First-principles data

r²SCAN gives orthorhombic Cu₂LaPt₃ (space group Cmmm, #65) an electron-phonon mass enhancement parameter λ of 0.331 and an electronic mean free path at T = 300 K of 9.653 nm. r²SCAN predicts that orthorhombic Ta₃TiW₄ (space group Cmmm, #65) has an electron-phonon mass enhancement parameter λ of 0.591 and an electronic mean free path at T = 300 K of 5.944 nm. PBEsol predicts that orthorhombic SiTi₂ (space group Immm, #71) (fixed Ti₂Ga cell) has an electron-phonon mass enhancement parameter λ of 0.435 and an electronic mean free path at T = 300 K of 3.977 nm. r²SCAN predicts that monoclinic Al₄Ti₃W (space group C2/m, #12) has an electron-phonon mass enhancement parameter λ of 0.423 and an electronic mean free path at T = 300 K of 5.663 nm. r²SCAN gives orthorhombic AlAuTa₂ (space group Cmm2, #35) an electron-phonon mass enhancement parameter λ of 0.461 and an electronic mean free path at T = 300 K of 5.995 nm. r²SCAN gives WNb (space group Fd-3m) an electron-phonon mass enhancement parameter λ of 0.367 and an electronic mean free path at T = 300 K of 12.39 nm. As measured, unstrained OsB2 (orthorhombic, Pmmn) has an electron–phonon coupling constant of 0.41 (ceramic, by McMillan's formula, heat capacity and Tc). PBEsol gives orthorhombic osmium diboride (space group Pmmn, #59) ((001) plane strained biaxially by +1%) an electron-phonon mass enhancement parameter λ of 0.507 and an electronic mean free path at T = 300 K of 5.939 nm. PBEsol predicts that TaRuIrRh (space group Pmmm) (on the lattice of TaRuIrCo) has an electron-phonon mass enhancement parameter λ of 0.310 and an electronic mean free path at T = 300 K of 11.76 nm.